When GeS2 (P21/c) is measured, the formation enthalpy is -125 kJ/mol (at 298 K, by fluorine bomb calorimetry). Calculations on GeS$_{2}$ (space group P4$_{2}$/nmc, No. 137) with PET-OMat-S+D3(BJ) (machine-learned potential) yield a formation enthalpy of -0.41 eV atom⁻¹.
Calculations on CaCoSn (space group P4/nmm, No. 129) with LDA (remark: doubtful: it includes the strain energy of another functional's geometry) yield a formation enthalpy of -0.39 eV atom⁻¹.
Calculations on AlSe (space group Fm-3m) with MS-B86bl yield a formation enthalpy of -0.35 eV atom⁻¹.
Calculations on CaCuSb (space group F-43m) with WC (remark: doubtful: it includes the strain energy of another functional's geometry) yield a formation enthalpy of -0.64 eV atom⁻¹.
Calculations on AsInSZn (space group R3m, No. 160) with PBEsol yield a formation enthalpy of -0.39 eV atom⁻¹.
With PBEsol, we obtain for Co$_{2}$IrMo$_{4}$Rh (space group P4/nmm, No. 129) (superlattice with a 2 + 2 repeat) a formation enthalpy of -0.12 eV atom⁻¹.
Calculations on FeMnSiV (space group F$\bar{4}$3m, No. 216) (superlattice with a 1 + 1 repeat) with HSE06 (remark: not the ground state; doubtful: it includes the strain energy of another functional's geometry) yield a formation enthalpy of -0.15 eV atom⁻¹.
Calculations on W3Sn (space group Pm-3n) with HSE06 yield a formation enthalpy of 0.40 eV atom⁻¹.
Calculations on MnNiSe$_{2}$ (space group P$\bar{4}$m2, No. 115) with rev-vdW-DF2 yield a formation enthalpy of -0.32 eV atom⁻¹.
In experiments on AsIn (F-43m), the formation enthalpy is -58.6 kJ/mol (298 K). With HSE06, we obtain for B1 AsIn (remark: doubtful: it includes the strain energy of another functional's geometry) a formation enthalpy of -0.10 eV atom⁻¹.
Calculations on AlLaSeTe (space group Pm, No. 6) (superlattice with a 3 + 3 repeat) with PBEsol yield a formation enthalpy of -1.20 eV atom⁻¹.
In experiments on CuInTe2 (I-42d), the formation enthalpy is -107.1 kJ/mol, or -0.2775 eV/atom. Calculations on CuInTe$_{2}$ (space group Pmn2$_{1}$, No. 31) with HSE06 yield a formation enthalpy of -0.37 eV atom⁻¹.
Calculations on Pb$_{2}$Rh (space group Cmce, No. 64) with SCAN (remark: doubtful: it includes the strain energy of another functional's geometry) yield a formation enthalpy of -0.09 eV atom⁻¹.
With r2SCAN, we obtain for K2ZrTiO6 (space group P2/m) (2 + 2 superlattice) a formation enthalpy of -2.61 eV atom⁻¹.
With MACE-MPA-0 (machine-learned potential), we obtain for AlGaNp (space group P6/mmm, No. 191) (superlattice with a 2 + 2 repeat) a formation enthalpy of -0.14 eV atom⁻¹.
Calculations on cubic BaO$_{3}$Pb with RPA@r2SCAN yield a formation enthalpy of -1.90 eV atom⁻¹.
With PBEsol, we obtain for AgAs$_{2}$CuO$_{2}$Th$_{2}$ (space group P$\bar{4}$m2, No. 115) a formation enthalpy of -1.93 eV atom⁻¹.
With SevenNet-l3i5 (machine-learned potential), we obtain for CsAg₂IBrCl (space group Amm2) (m/n superlattice, m = 1, n = 1) a formation enthalpy of -0.92 eV atom⁻¹.
With r2SCAN, we obtain for Ca$_{2}$O$_{6}$SiZr (space group P4/mmm, No. 123) (superlattice with a 2 + 2 repeat) a formation enthalpy of -3.14 eV atom⁻¹.
With HSE06, we obtain for GeO$_{3}$Zr (space group R3m, No. 160) a formation enthalpy of -2.55 eV atom⁻¹.
Calculations on FeN$_{2}$ (space group Pnnm, No. 58) with PET-OMat-S (machine-learned potential) yield a formation enthalpy of 0.09 eV atom⁻¹.
Calculations on Li2YAg (space group F-43m) with r2SCAN-L (remark: doubtful: it includes the strain energy of another functional's geometry) yield a formation enthalpy of -0.03 eV atom⁻¹.
Calculations on InNZr$_{2}$ (space group R$\bar{3}$m, No. 166) with MACE-MPA-0 (machine-learned potential) yield a formation enthalpy of -1.09 eV atom⁻¹.
Calculations on LiNaS$_{4}$Ti$_{2}$ (space group P2$_{1}$/m, No. 11) (superlattice with a 2 + 2 repeat) with SevenNet-l3i5 (machine-learned potential) yield a formation enthalpy of -1.39 eV atom⁻¹.
With r2SCAN, we obtain for MoRh$_{2}$Ta (space group P4/mmm, No. 123) (superlattice with a 4 + 4 repeat) a formation enthalpy of -0.32 eV atom⁻¹.
Calculations on SrLaNO (space group R3m) with AM05 (remark: doubtful: it includes the strain energy of another functional's geometry) yield a formation enthalpy of -2.18 eV atom⁻¹.
Calculations on AgBaSb (space group P6$_{3}$/mmc, No. 194) with PBEsol yield a formation enthalpy of -0.80 eV atom⁻¹.
With RPA@PBEsol, we obtain for IrNiSc$_{2}$ (space group Fm$\bar{3}$m, No. 225) (remark: doubtful: it includes the strain energy of another functional's geometry) a formation enthalpy of -0.82 eV atom⁻¹.
With PBEsol, we obtain for Cu2AlGaO4 (space group P-6m2) (2 + 2 superlattice) a formation enthalpy of -1.74 eV atom⁻¹.
With HSE06, we obtain for AgAlSe2 (space group Pmn21) (remark: doubtful: it includes the strain energy of another functional's geometry) a formation enthalpy of -0.66 eV atom⁻¹.
With PBEsol, we obtain for AgAlBrGaS$_{3}$ (space group Cm, No. 8) (superlattice with a 1 + 1 repeat) a formation enthalpy of -0.78 eV atom⁻¹.
With r2SCAN, we obtain for CoGe$_{2}$LaSi (space group I4mm, No. 107) a formation enthalpy of -0.58 eV atom⁻¹.